First-principles data

Calculations on SbCl₅ (antimony pentachloride) in P6₃/mmc (at 1.5 GPa) with rev-vdW-DF2 yield an electron effective mass of 0.30 electron masses.
With WC, we obtain for Na2PtS2 in Immm a hole mass (harmonic mean over directions) of 1.115 m_e.
With r2SCAN meta-GGA, we obtain for TiSiP in P4/nmm a bulk modulus of 144 GPa.
With DFT (PBEsol), we obtain for Sc₅GaAs₆ (scandium gallium arsenide) in P4/mmm a density of states within about 0.4 eV of the Fermi level of 0.251 states/eV per atom.
With HSE06 hybrid DFT, we obtain for intermetallic FeCo₃Ni in Pmm2 (remark: not the ground state; doubtful: it includes the strain energy of another functional's geometry) a formation energy of 0.11 eV per atom.
With DFT-LDA, we obtain for intermetallic Pt₃Ag in Pmm2 (remark: doubtful: it includes the strain energy of another functional's geometry) a formation energy of 0.06 eV per atom.
Calculations on ZnSeO₄ (zinc selenate) in I4₁/a with HSE06+D3(BJ) yield a calculated smallest direct gap of 4.401 eV and a median energy of the optical transitions of 11.39 eV.
With DFT (PBEsol), we obtain for intermetallic CoCu₆ in R3̄m a magnetic moment of 0.20 μB per atom.
With r2SCAN meta-GGA, we obtain for CrTi₅MoN₇ (chromium titanium molybdenum nitride) in R3m a density of states within about 0.4 eV of the Fermi level of 0.423 states/eV per atom, a spin polarisation near the Fermi level of 0.21 % and a largest spin moment on one atom of 2.469 μB.
Calculations on D022 niobium trialuminide in I4/mmm with DFT (PBEsol) yield a density of states within about 0.2 eV of the Fermi level of 0.157 states/eV per atom and a mean Fermi velocity of 2.953 10⁵ m/s.
Calculations on MgMo5S8 in F-43m with DFT (PBEsol) yield a longitudinal speed of sound in a polycrystal of 6.011 km/s, a transverse speed of sound in a polycrystal of 2.587 km/s and an elastic Debye temperature of 331.5 K.
With optPBE-vdW, we obtain for In in Fm-3m a volume of 28.2 Å³ per atom. In experiments on In (I4/mmm), the volume is 26.02 Å³/atom (diffraction).
With r2SCAN meta-GGA, we obtain for GeO₂ (germanium dioxide) in C2/m (-0.5% uniaxial strain along [001]) an energy relative to the unstrained cell of 0.042 meV/atom and a uniaxial stress, positive in tension of -0.118 GPa.
With DFT (PBEsol), we obtain for W2CoIrSi2 in R-3m a volume of 15.7 Å³ per atom.
Calculations on Sc2In2P3F3 in C2 with PET-MAD-S 1.6+D3(BJ) (machine-learned potential) yield a formation energy of -1.90 eV per atom.
Calculations on YAu₃Si₂ (yttrium gold silicide) in P6/mmm with PET-OMat-S (machine-learned potential) yield a lowest optical phonon at the zone centre (negative if imaginary) of -59.30 cm⁻¹.
Calculations on Y₃ScO₆ (yttrium scandium oxide) in R3̄ with vdW-DF2 (remark: doubtful: it includes the strain energy of another functional's geometry) yield a formation energy of -3.96 eV per atom.
With BEEF-vdW, we obtain for Ti5CuNi2 in P42/mmc (remark: doubtful: it includes the strain energy of another functional's geometry) an energy relative to the I4/mmm order of -3.458 meV/atom.
With r2SCAN meta-GGA, we obtain for SrVMnP2 in I-4m2 (remark: doubtful) a magnetic moment of 0.40 μB per atom.
Calculations on Lu6O6SeS2 in P-31m with MACE-MPA-0 (machine-learned potential) yield a shear modulus (Hill average) of 73.72 GPa, a Young's modulus (Hill average) of 184.2 GPa, an elastic constant C11 of 233.7 GPa, an elastic constant C12 of 90.77 GPa, an elastic constant C13 of 66.67 GPa and an elastic constant C33 of 195.8 GPa.
With r2SCAN meta-GGA, we obtain for InSbSe₂ in P4/mmm (remark: doubtful: the cell is unstable against strain in DFT) an elastic constant C11 of 64.36 GPa, an elastic constant C12 of 64.98 GPa, an elastic constant C13 of 47.39 GPa, an elastic constant C33 of 85.42 GPa, an elastic constant C44 of 10.66 GPa and a shear modulus (Hill average) of 21.01 GPa.
With SCAN, we obtain for LaBi (lanthanum bismuthide) in P4/mmm (at 3 GPa) a calculated band gap of 0.00 eV. Experimentally, LaBi (NaCl type, Fm-3m) at ambient pressure has a band gap of 0 eV (a metal, no gap).
Calculations on ordered Cd₀.₆Zn₀.₄Se₀.₈Te₀.₂ in R3m with DFT (PBEsol) yield a formation energy of -0.52 eV per atom.
Calculations on SrHOI in P6₃mc with SevenNet-0 (machine-learned potential) yield a bulk modulus of 31 GPa.